{"compound": "In₃Al₂N₅", "space_group": "#8", "method": "HSE06@PBE", "calculated band gap Eg [eV]": 1.74, "expt.": "Al0.40In0.60N (alloy, P63mc): optical gap = 2.3 eV (film, 298 K, apparent gap, high residual carrier concentration, optical transmittance)"}
{"compound": "orthorhombic NiGe(100) surface", "space_group": "#62", "system": "5.3 Å film", "method": "revPBE", "calculated band gap Eg [eV]": 0.00}
{"compound": "Li2SiO3", "space_group": "Cmc21", "method": "HSE06@PBE", "calculated band gap Eg [eV]": 7.17}
{"compound": "MnHgSeTe(11-20) surface", "space_group": "#156", "system": "4.4 Å film", "method": "HSE06 hybrid DFT", "remark": "not the ground state", "calculated band gap Eg [eV]": 1.98}
{"compound": "InGaNAs", "space_group": "R3m", "system": "(11-20) surface, 3.8 Å film", "method": "DFT (PBE)", "calculated band gap Eg [eV]": 1.63}
{"compound": "Cd₃HgMgSe₅", "space_group": "#8", "method": "HSE06@PBE", "calculated band gap Eg [eV]": 1.30}
{"compound": "Ti2O", "system": "(10-10) film, about 10 Å thick", "method": "DFT (PBE)", "calculated band gap Eg [eV]": 0.00}
{"compound": "RuNiGeSi", "space_group": "#4", "method": "r2SCAN meta-GGA", "calculated band gap Eg [eV]": 0.00}
{"compound": "α-GeSe", "space_group": "Pnma", "system": "sheet, 3 layers", "method": "HSE06@PBE", "calculated band gap Eg [eV]": 1.39, "expt.": "GeSe (Pnma): band gap = 1.26 eV (nanostructure, 4 layers, diffuse reflectance)"}
{"compound": "MoO3-II", "space_group": "P21/m", "system": "sheet, 2 layers", "method": "r2SCAN meta-GGA", "calculated band gap Eg [eV]": 2.25, "expt.": "bulk MoO3 (orthorhombic layer structure, Pbnm, Pnma): band gap = 3.05 eV (298 K)"}
{"compound": "AlB₂P₂As", "space_group": "#44", "method": "DFT (PBEsol)", "remark": "doubtful: the gap is so narrow that the bands may be crossed or inverted", "calculated band gap Eg [eV]": 0.09}
{"compound": "BaSrTi₂O₆", "space_group": "#123", "method": "r2SCAN meta-GGA", "calculated band gap Eg [eV]": 2.23, "expt.": "Ba0.5Sr0.5TiO3 (alloy, Pm-3m): optical gap = 3.2 eV (film, spin-coated at 8000 rpm on Si(100), annealed 850 C, reflectance Tauc plot)"}
{"compound": "FeB-type TiSi(001) surface", "system": "7.4 Å film", "method": "DFT (PBE)", "calculated band gap Eg [eV]": 0.00, "expt.": "bulk TiSi (Pnma): band gap = 0 eV (metallic, no gap)"}
{"compound": "Ge2Si", "space_group": "Pmn21", "method": "RPBE", "calculated band gap Eg [eV]": 0.51}
{"compound": "Hf₄ZnSi(100) surface", "space_group": "#97", "system": "9.9 Å film", "method": "DFT (PBE)", "calculated band gap Eg [eV]": 0.00}
{"compound": "CoCu₂", "system": "(001) thin film, about 11 Å thick, with Ni for the outermost Cu", "method": "BLYP", "calculated band gap Eg [eV]": 0.00}
{"compound": "MgZnSe₂", "space_group": "#160", "method": "HSE06@PBE", "calculated band gap Eg [eV]": 2.47}
{"compound": "TiGeSi₂N₄O₂", "space_group": "#1", "method": "HSE06 hybrid DFT", "calculated band gap Eg [eV]": 4.06}
{"compound": "altaite (PbTe)", "system": "(001) slab, 9.6 Å film", "method": "DFT (PBE)", "calculated band gap Eg [eV]": 0.80, "expt.": "bulk PbTe (Fm-3m): band gap = 0.31 eV (direct)"}
{"compound": "NbMoS3", "space_group": "P21/m", "method": "LAK", "calculated band gap Eg [eV]": 0.00}
{"compound": "AlAs", "system": "(10-10) thin film, about 14 Å thick, with P for the outermost As", "method": "HSE06 hybrid DFT", "calculated band gap Eg [eV]": 2.27}
{"compound": "GaSb", "system": "(110) thin film, about 11 Å thick, with Bi for the outermost Sb", "method": "HSE06@PBE", "calculated band gap Eg [eV]": 0.80}
{"compound": "rock-salt MnO(001) surface", "system": "17.4 Å film", "method": "DFT (PBEsol)", "remark": "not the ground state", "calculated band gap Eg [eV]": 0.00, "expt.": "bulk MnO (Fm-3m): band gap = 3.6 eV"}
{"compound": "Bi₃SbSeTe₅", "space_group": "#6", "system": "2D slab, 2 layers", "method": "PBE+D3", "calculated band gap Eg [eV]": 0.42}
{"compound": "HfSe₂", "system": "2D slab", "method": "DFT (PBEsol)", "calculated band gap Eg [eV]": 0.46}
{"compound": "CdMnS₂", "space_group": "#160", "method": "HSE06 hybrid DFT", "remark": "not the ground state", "calculated band gap Eg [eV]": 1.91, "expt.": "Mn0.5Cd0.5S (alloy): optical gap = 2.24 eV (powder, direct-gap plot, (αhν)^2, diffuse reflectance Tauc plot)"}
{"compound": "ScNiSi", "space_group": "Pnma", "system": "(010) surface, 6.0 Å film", "method": "DFT (PBE)", "calculated band gap Eg [eV]": 0.00}
{"compound": "CuPt-ordered GaAlAs₂", "space_group": "#160", "method": "HSE06@PBE", "calculated band gap Eg [eV]": 1.57}
{"compound": "Ge3Si", "space_group": "P63mc", "system": "(10-10) surface, 10.4 Å film, hydrogen-capped", "method": "HSE06@PBE", "calculated band gap Eg [eV]": 1.40}
{"compound": "MgVPO₆", "space_group": "#8", "method": "HSE03", "calculated band gap Eg [eV]": 3.59}
{"compound": "Ta₅SbAs₃", "space_group": "#8", "method": "revPBE", "calculated band gap Eg [eV]": 0.00}
{"compound": "BaSrNb₆O₁₂", "space_group": "#160", "method": "r2SCAN meta-GGA", "calculated band gap Eg [eV]": 0.00}